Compound & Space group & Case & Functional & Result & experiment \\
\hline
Hf2VSe6 & - & sheet & r2SCAN & work function 5.9 eV & - \\
TaAsF & P3m1, no. 156 & - & PBE+D3(BJ) & density of states within about 0.2 eV of the Fermi level 0.292 states/eV per atom; mean Fermi velocity 7.156 10⁵ m/s & - \\
GaAl$_2$N$_3$ & Cm, no. 8 & -3.6% uniaxial strain along [100], other dimensions held & HSE06@PBE & calculated smallest direct gap 4.679 eV & GaAl2N3 (alloy, P63mc): band gap = 4.87 eV (film, optical transmittance and reflectance) \\
ordered Sn$_{0.1}$Si$_{0.4}$Ge$_{0.5}$ & I$\bar{4}$m2, no. 119 & +2% uniaxial strain along [001] & PBE & volume 24 Å³ per atom & - \\